HSE03 run on rhombohedral barium titanate finished: calculated VBM–CBM gap = 3.81 eV [measured: BaTiO3 (P4mm): band gap = 3.4 eV (bulk)]
PET-OMat-S (machine-learned potential) run on ZrGe4SiN8 (space group C2/m) finished: ΔH_f = -0.29 eV per atom
PET-OMAD-S+D3(BJ) (machine-learned potential) run on Hg2ZnTe3 (space group Imm2), ε_biax = +1.5% in the (010) plane, all other strains zero finished: E(ε) − E(0) = 4.524 meV per atom, average of the two in-plane principal stresses (tension taken as positive) = 1.504 GPa
vdW-DF-cx run on CuAlAsCl (space group R3m), +2.4% biaxial strain in the (0001) plane (remark: doubtful) finished: hole eff. mass (directional harmonic avg.) = 0.409 mₑ
MACE-MPA-0 (machine-learned potential) run on Fe2CoNiB4 (space group Pm) finished: average volume per atom = 7.8 A^3/atom
DFT (PBE) run on L10 NiFe (space group P4/mmm), under uniaxial strain of +1.5% in the [001] direction, other dimensions fixed (remark: without LO-TO splitting) finished: highest-frequency Γ mode without LO–TO splitting = 273 1/cm
vdW-DF-C09 run on face-centered cubic antimony finished: average volume per atom = 27.1 A^3/atom [measured: volume = 24.49 Å³/atom (diffraction)]
PET-MAD-S 1.6 (machine-learned potential) run on Y2Sc3N5 (space group C2/m) finished: ΔH_f = -2.08 eV per atom